Computed values

r2SCAN+rVV10 shifted to the HSE06 gap run on CsGdBeTe₃ [Cmcm] finished: refractive index in the long-wavelength limit = 2.49, high-frequency dielectric constant = 6.21, refractive index at 589 nm = 2.86, optical anisotropy Δn in the long-wavelength limit = 0.169, birefringence at a wavelength of 589 nm = 0.569, photon energy hν at the 1 per micron onset of direct absorption = 2.11 eV
r2SCAN+rVV10 shifted to the HSE06 gap run on Ba3InSb3 [Cmce] finished: refractive index in the long-wavelength limit = 3.16, high-frequency dielectric constant = 10.0, refractive index at 589 nm = 3.55, optical anisotropy Δn in the long-wavelength limit = 0.118, birefringence at a wavelength of 589 nm = 0.081, photon energy hν at the 1 per micron onset of direct absorption = 1.03 eV
r2SCAN shifted to the HSE06 gap run on Cu₂ZnO₄ [I4₁/a] finished: refractive index in the long-wavelength limit = 2.95, high-frequency dielectric constant = 8.67, refractive index at 589 nm = 4.41, optical anisotropy Δn in the long-wavelength limit = 0.285, birefringence at a wavelength of 589 nm = 0.291, photon energy hν at the 1 per micron onset of direct absorption = 2.04 eV
r2SCAN shifted to the HSE06 gap run on Na₃SiO₃(OH)·H₂O [P2₁/c] finished: refractive index in the long-wavelength limit = 1.51, high-frequency dielectric constant = 2.28, refractive index at 589 nm = 1.52, optical anisotropy Δn in the long-wavelength limit = 0.023, birefringence at a wavelength of 589 nm = 0.024, Abbe number (ν_d) = 64
r2SCAN+U+rVV10 shifted to the HSE06 gap run on (NH4)2Co(H2P2O7)2·2H2O [P-1] finished: refractive index in the long-wavelength limit = 1.55, high-frequency dielectric constant = 2.40, refractive index at 589 nm = 1.56, optical anisotropy Δn in the long-wavelength limit = 0.044, birefringence at a wavelength of 589 nm = 0.045, Abbe number (ν_d) = 80
r2SCAN+U shifted to the HSE06 gap run on Li₄MnTiW₂O₁₂ [P1] finished: refractive index in the long-wavelength limit = 2.34, high-frequency dielectric constant = 5.49, refractive index at 589 nm = 2.47, optical anisotropy Δn in the long-wavelength limit = 0.009, birefringence at a wavelength of 589 nm = 0.009, Abbe number (ν_d) = 13
r2SCAN shifted to the HSE06 gap run on norsethite BaMg(CO₃)₂ [R3̄c] finished: refractive index in the long-wavelength limit = 1.64, high-frequency dielectric constant = 2.70, refractive index at 589 nm = 1.66, optical anisotropy Δn in the long-wavelength limit = 0.161, birefringence at a wavelength of 589 nm = 0.168, Abbe number (ν_d) = 69 [lab value: refractive index 1.519 (at 589 nm, along c, 298 K, immersion)]
r2SCAN+rVV10 shifted to the HSE06 gap run on Ba₂Ca₂Bi₂Se [I4/mmm] finished: refractive index in the long-wavelength limit = 3.11, high-frequency dielectric constant = 9.69, refractive index at 589 nm = 3.84, optical anisotropy Δn in the long-wavelength limit = 0.172, birefringence at a wavelength of 589 nm = 0.095, photon energy hν at the 1 per micron onset of direct absorption = 1.02 eV
r2SCAN+rVV10 shifted to the HSE06 gap run on CsRb₂Br₃ [P3̄m1] finished: refractive index in the long-wavelength limit = 1.61, high-frequency dielectric constant = 2.59, refractive index at 589 nm = 1.63, optical anisotropy Δn in the long-wavelength limit = 0.001, birefringence at a wavelength of 589 nm = 0.002, Abbe number (ν_d) = 38
r2SCAN+rVV10 shifted to the HSE06 gap run on ZrNCl [R-3m] finished: refractive index in the long-wavelength limit = 2.31, high-frequency dielectric constant = 5.33, refractive index at 589 nm = 2.39, optical anisotropy Δn in the long-wavelength limit = 0.117, birefringence at a wavelength of 589 nm = 0.143, Abbe number (ν_d) = 21 [lab value: electronic permittivity 5 (in the basal plane, optical reflectivity)]
r2SCAN+rVV10 shifted to the HSE06 gap run on C₁₂H₈N₂O₄Se [C2/c] finished: refractive index in the long-wavelength limit = 2.03, high-frequency dielectric constant = 4.13, refractive index at 589 nm = 2.32, optical anisotropy Δn in the long-wavelength limit = 0.632, birefringence at a wavelength of 589 nm = 1.058, photon energy hν at the 1 per micron onset of direct absorption = 2.43 eV
r2SCAN shifted to the HSE06 gap with spin–orbit coupling run on KTlAl2Br8 [R-3] finished: refractive index in the long-wavelength limit = 1.79, high-frequency dielectric constant = 3.21, refractive index at 589 nm = 1.83, optical anisotropy Δn in the long-wavelength limit = 0.012, birefringence at a wavelength of 589 nm = 0.013, Abbe number (ν_d) = 30
r2SCAN shifted to the HSE06 gap with spin–orbit coupling run on NaLi2AcBi2 [P-3m1] finished: refractive index in the long-wavelength limit = 3.63, high-frequency dielectric constant = 13.2, refractive index at 589 nm = 3.70, optical anisotropy Δn in the long-wavelength limit = 0.038, birefringence at a wavelength of 589 nm = 0.000, photon energy hν at the 1 per micron onset of direct absorption = 0.92 eV
r2SCAN shifted to the HSE06 gap run on Ba₂AgF₆ [Cmce] finished: refractive index in the long-wavelength limit = 1.69, high-frequency dielectric constant = 2.86, refractive index at 589 nm = 1.77, optical anisotropy Δn in the long-wavelength limit = 0.060, birefringence at a wavelength of 589 nm = 0.143, Abbe number (ν_d) = 6.1
r2SCAN+rVV10 shifted to the HSE06 gap run on Tl₂GaPaCl₈ [P2/m] finished: refractive index in the long-wavelength limit = 1.94, high-frequency dielectric constant = 3.75, refractive index at 589 nm = 2.11, optical anisotropy Δn in the long-wavelength limit = 0.173, birefringence at a wavelength of 589 nm = 0.263, photon energy hν at the 1 per micron onset of direct absorption = 2.30 eV
r2SCAN shifted to the HSE06 gap run on La₃AuGeS₇ [P6₃] finished: refractive index in the long-wavelength limit = 2.60, high-frequency dielectric constant = 6.78, refractive index at 589 nm = 2.78, optical anisotropy Δn in the long-wavelength limit = 0.055, birefringence at a wavelength of 589 nm = 0.060, Abbe number (ν_d) = 11